First-principles data

TlCl (#225) | GW (G0W0 from PBE) | calculated min. direct gap: 3.961 eV; vs measured: TlCl (Pm-3m): smallest direct gap = 3.42 eV
CdSnMgO$_3$ (#99), at 4 GPa | GW (G0W0 from PBE) | calculated min. direct gap: 2.050 eV
AgBr (#225), cell parameters taken from AgCl | HSE06 | calculated min. direct gap: 4.438 eV; vs measured: unstrained AgBr (phase not stated): smallest direct gap = 4.44 eV (4.2 K, exciton peak plus binding energy, optical absorption)
ZrSnSe$_4$ (#164), +2% equibiaxial strain in (0001) | GW (G0W0 from PBE) | calculated min. direct gap: 1.668 eV
WMoSeTe3 (P3m1), +0.75% shear strain between [11-20] and [1-100] | LDA | calculated min. direct gap: 1.009 eV
HgAsNI2 (Amm2) | PBE0@PBE | calculated min. direct gap: 2.897 eV
BaSrHf2O6 (Amm2) | HSE06 | calculated min. direct gap: 5.519 eV
ordered W$_{0.5}$Mo$_{0.5}$S$_{1.25}$Se$_{0.75}$ (#156) | GFN1-xTB (tight binding) (remark: doubtful: it relaxed to a cell whose proportions differ from the given one's by over 8%) | calculated min. direct gap: 0.913 eV
Ga4TeSe3 (P3m1), -2% biaxial strain in the (0001) plane | PBE0@PBE | calculated min. direct gap: 2.095 eV
ordered Mg$_{0.25}$Cd$_{0.25}$Zn$_{0.5}$O (#46) | PBEsol | calculated min. direct gap: 0.883 eV
CuInGeSe$_4$ (#82) | HSE06 | calculated min. direct gap: 1.743 eV
Li$_2$CoRhO$_4$ (#12), -1.5% equibiaxial strain in (100) | LDA | calculated min. direct gap: 0.852 eV
AlTaO$_4$ (#13), at 5 GPa | HSE06@PBE | calculated min. direct gap: 5.726 eV
α-Si$_3$N$_4$ (#159), -0.5% equibiaxial strain in (11-20) | HSE06@PBE | calculated min. direct gap: 6.138 eV; vs measured: unstrained Si3N4 (P31c): optical gap = 5.6 eV (powder, diffuse reflectance edge)
Y2Sc3N5 (C2/m), +0.75% biaxial strain in the (001) plane | PBE (remark: doubtful: the gap is so narrow that the bands may be crossed or inverted) | calculated min. direct gap: 0.719 eV
WO3 (Pm-3m), -3% uniaxial strain along [001] | GW (G0W0 from PBE) | calculated min. direct gap: 2.040 eV; vs measured: unstrained WO3 (P21/c): smallest direct gap = 3.5 eV (direct optical gap, photoelectrochemical)
ordered Ga$_{0.75}$Al$_{0.25}$P (#160), +2.4% (0001) biaxial strain, out-of-plane dimension fixed | PBE | calculated min. direct gap: 1.262 eV
ordered Ga$_{0.4}$Al$_{0.6}$Sb$_{0.4}$As$_{0.6}$ (#8) | HSE06@PBE | calculated min. direct gap: 1.646 eV
ordered Hg$_{0.25}$Zn$_{0.75}$S (#6), at 6 GPa | PBEsol | calculated min. direct gap: 1.271 eV
Ti$_3$GeO$_8$ (#10) | HSE06 | calculated min. direct gap: 3.142 eV
YAlBN$_3$ (#156) | r2SCAN | calculated min. direct gap: 2.341 eV
Al$_2$SnO$_5$ (#63) | PBE | calculated min. direct gap: 3.389 eV
Hf$_3$SiO$_8$ (#121) | PBEsol | calculated min. direct gap: 4.797 eV
MgZn3O4 (Amm2), -3% uniaxial strain along [010], other dimensions held | PW91 | calculated min. direct gap: 1.364 eV; vs measured: MgZn3O4 (alloy, P63mc): band gap = 3.83 eV (film, optical absorption)
gamma-InSe, at 1.5 GPa | LDA | calculated min. direct gap: 0.173 eV; vs measured: InSe (rhombohedral, R3m) at ambient pressure: smallest direct gap = 1.35 eV
Hf$_3$SnO$_8$ (#115) | HSE06@PBE | calculated min. direct gap: 4.508 eV
ZnInAlO$_4$ (#74) | HSE06 | calculated min. direct gap: 3.872 eV
ordered W$_{0.75}$Mo$_{0.25}$S$_2$ (#25), -3.6% (010) biaxial strain, out-of-plane dimension fixed | GFN1-xTB (tight binding) | calculated min. direct gap: 1.574 eV; vs measured: W0.75Mo0.25S2 (alloy, P63/mmc): band gap = 2.27 eV (1 layer, 300 K, scanning tunnelling spectroscopy)
gamma-Ge$_3$N$_4$ | PBEsol+D3 | calculated min. direct gap: 2.071 eV
ordered AlAs$_{0.5}$Sb$_{0.5}$ (#25) | LAK | calculated min. direct gap: 1.556 eV
SnGeO2, sheet, -1.2% uniaxial strain along a shortest lattice vector | PBEsol | calculated min. direct gap: 3.184 eV
ZB InAs | HSE06 | calculated min. direct gap: 0.424 eV; vs measured: band gap = 0.36 eV (zinc blende)